First-principles data

| Compound | Symmetry | System | Method | Remark | Maximum zone-center phonon frequency (no LO-TO splitting) [cm⁻¹] | experiment |
|---|---|---|---|---|---|---|
| Al2In3AsSb4 | R3m, #160 | at 0.5 GPa | DFT (r2SCAN) | without LO-TO splitting | 352 | - |
| MgCdSeTe | R3m | - | BEEF-vdW | without LO-TO splitting | 230 | - |
| ScCoFeGe2 | I-4m2 | - | DFT-LDA | without LO-TO splitting | 358 | - |
| Pt4GaSn intermetallic | P4/mmm, #123 | - | MACE-MPA-0 (machine-learned potential) | without LO-TO splitting | 219 | - |
| sodium tin phosphide (NaSnP) | R3m, #160 | - | DFT (PBEsol) | without LO-TO splitting | 308 | - |
| rubidium potassium phosphide (RbK2P) | Fm-3m, #225 | - | DFT (PBEsol) | without LO-TO splitting | 136 | - |
| W | P6/mmm | - | DFT-LDA | without LO-TO splitting | 179 | - |
| D022 InPd3 | - | at 2.5 GPa | PET-OMat-S (machine-learned potential) | without LO-TO splitting | 199 | - |
| lead dioxide | C2/m, #12 | +1% uniaxial strain along [010] | DFT (PBEsol) | without LO-TO splitting | 607 | unstrained PbO2 (P42/mnm): highest zone-centre phonon = 653 cm⁻¹ (Raman) |
| Ti3AlC | Pm-3m | -1.2% biaxial strain in the (001) plane | PET-MAD-S 1.6 (machine-learned potential) | without LO-TO splitting | 710 | - |
| La2SH4 | R-3m, #166 | - | DFT (PBEsol) | without LO-TO splitting | 1123 | - |
| beta-Cu2HgI4 | I-42m | - | MACE-MPA-0+D3(BJ) (machine-learned potential) | without LO-TO splitting | 138 | - |